Simulation summary

Formula  Space group  System  Method  Electron affinity [eV]  experiment
(0 0 1)-oriented pseudobrookite-type MgTi$_{2}$O$_{5}$ surface  -  10.1 Å film  RPBE  3.54  -
1T-SnSe$_{2}$  -  two-dimensional (2D) nanosheet, 1 layer  DFT-LDA  5.38  SnSe2 (P-3m1): electron affinity = 5.18 eV (n-type)
(0 1 0)-oriented CaC$_{2}$-II surface  C2/c  8.2 Å film  DFT-LDA  3.37  -
α-MoTe$_{2}$  -  two-dimensional (2D) nanosheet, 2 layers  SCAN  3.89  MoTe2 (P63/mmc): electron affinity = 4.14 eV (film, 5.6 nm, UPS valence edge combined with the Tauc gap)